We ran vdW-DF-cx on HfSSe (space group No. 156) and found that its calculated electronic band gap is 0.49 eV.
We ran PBEsol on ZrSiO4 (space group No. 216) (remark: without LO-TO splitting) and found that its ω_max(Γ) is 1049 1/cm. In experiments on ZrSiO4 (zircon, tetragonal, I41/amd), the highest zone-centre phonon is 1008 cm⁻¹ (Raman spectroscopy).
When MgCuP (space group P-62m) is calculated with WC (remark: doubtful: it includes the strain energy of another functional's geometry), the formation energy is -0.46 eV per atom.
When In2GaAl3Sb6 (space group No. 156) is calculated with r2SCAN, the elastic constant C13 is 23.59 GPa, the elastic constant C33 is 110.0 GPa, the elastic constant C44 is 22.81 GPa, the VRH Poisson's ratio is 0.264, the Vickers hardness HV from an empirical formula is 4.284 GPa and the longitudinal sound speed in the polycrystalline material is 4.236 km s⁻¹.
When MnAl2Te4 (space group Fmm2) (-0.8% biaxial strain in the (001) plane) is calculated with MACE-MPA-0 (machine-learned potential), the energy relative to the unstrained structure is 0.753 meV per atom and the average in-plane stress (σxx + σyy)/2 (tensile > 0) is -0.474 GPa.
When an atomically thin sheet of SnSSe is calculated with r2SCAN (remark: doubtful), the CBM depth below vacuum is 5.38 eV.
When BiSbTe3 (space group No. 160) (at a pressure of 2 GPa) is calculated with PBEsol, the unit-cell edge length a is 4.364 Å, the unit-cell edge length c is 27.52 Å, the mass per unit volume is 7.829 g cm⁻³, the ⟨dNN⟩ is 3.101 Å, the minimum first-shell coordination distance d_min of Sb is 3.082 Å and the maximum distance from Sb to its first-shell neighbors is 3.101 Å.
When GeS (space group No. 216) is calculated with r2SCAN (remark: doubtful: it includes the strain energy of another functional's geometry), the formation energy is 0.16 eV per atom. Experimentally, GeS (orthorhombic, Pnma) has a formation enthalpy of -69 kJ/mol.
When CdGaGeH (space group No. 156) is calculated with PBEsol, the DOS within ~0.2 eV of EF is 0.252 states/eV per atom and the average electron speed at the Fermi level is 9.323 10⁵ m/s.
We ran PBE on K5AuCSe (space group No. 160) and found that its calculated electronic band gap is 0.00 eV.
We ran PET-MAD-S 1.6+D3(BJ) (machine-learned potential) on Ga2TeSe (space group No. 186) and found that its formation energy is -0.54 eV per atom.
We ran LDA on bct Sn (space group I4/mmm) and found that its K0 is 58 GPa. Measurements on it find a bulk modulus of 56.65 GPa (body-centered tetragonal, high-pressure phase, extrapolated to zero pressure, diamond anvil XRD).